When BaLa2F8 (C2/m) is calculated with r²SCAN, the electron density of states mass is 42 m_e, the effective density of conduction states at 300 K is 6.8e+21 per cm³, the distance to the next conduction band is 0.00 eV, the hole mass is 2.3 m_e, the hole density of states mass is 6.9 m_e and the effective density of valence states at 300 K is 4.5e+20 per cm³.

When Mn3Ge (Pmmn) is calculated with r²SCAN, the colour CIELAB (L*) is 76, the colour CIELAB (a*) is 0.00, the colour CIELAB (b*) is 2 and the colour CIELAB (C*) is 2.

We ran r²SCAN with spin–orbit coupling on CrAgO2F2 (P2_1/m) and found that its orbital moments (spins along [0.56 0.01 1], Ag) is 0.009 μB, its orbital moments (spins along [0.56 0.01 1], Cr) is -0.028 μB, its orbital moments (spins along [1 −0.01 −0.15], Ag) is 0.029 μB and its orbital moments (spins along [1 −0.01 −0.15], Cr) is -0.012 μB.

When In5Ba6N (R-3c) is calculated with r²SCAN (remark: metallic, and in good metals electrons carry most of the heat), the bulk over shear modulus is 1.97, the longitudinal sound speed is 2.97 km/s, the transverse sound speed is 1.63 km/s, the mean sound speed is 1.82 km/s, the Debye temperature is 163 K and the minimum lattice thermal conductivity is 0.31 W/(m K).

When WCr2F8 (P-1) is calculated with HSE06, the sizes of the largest moments within atomic spheres (Cr) is 3.15 μB and the sizes of the largest moments within atomic spheres (W) is 0.89 μB.

We ran r²SCAN on TaLi2NaO4 (I-42m) and found that its hole mass (in the ab plane) is 5.0 m_e and its hole mass (along c) is 3.0 m_e.

We ran r²SCAN on SnIrNb6 (Pm-3) and found that its interband ε2 (3 eV) is 17 and its interband ε2 (5 eV) is 10.

We ran r²SCAN on AuSc3N (R-3c) and found that its field gradient Vzz (Sc) is -6.02 ×10²¹ V/m², its field gradient's asymmetry (Sc) is 0.01, its quadrupole coupling size (Sc) is 32.0 MHz, its highest NQR line (Sc) is 6.86 MHz, its field gradient Vzz (N) is 0.10 ×10²¹ V/m² and its field gradient's asymmetry (N) is 0.00.

When MoZnMg2N4 (I-42m) is calculated with r²SCAN, the calculated least direct gap is 2.40 eV.

We ran r²SCAN on Re2TbSiC (Cmcm) and found that its band centre from the Fermi level (filled shells, C 2p) is -4.23 eV.

We ran r²SCAN on Zn3Ni2Ge (Fd-3m) and found that its shear modulus is 53.6 GPa, its Young's modulus is 143 GPa, its Poisson ratio is 0.33, its density is 8.25 g/cm³, its hydrostatic bulk modulus is 141 GPa and its universal anisotropy index is 0.15. When Zn3Ni2Ge (Fd-3m) is measured, the density is 7.96 g/cm³ (Ni2SiZn3 type, X-ray density, X-ray diffraction).

When NiSeO3 (C2/m) is calculated with HSE06, the sizes of the largest moments within atomic spheres (Ni) is 1.70 μB. Measurements on NiSeO3 (Pnma) find an ordered moment of 2.11 μB (for Ni, 2.3 K, neutron powder diffraction).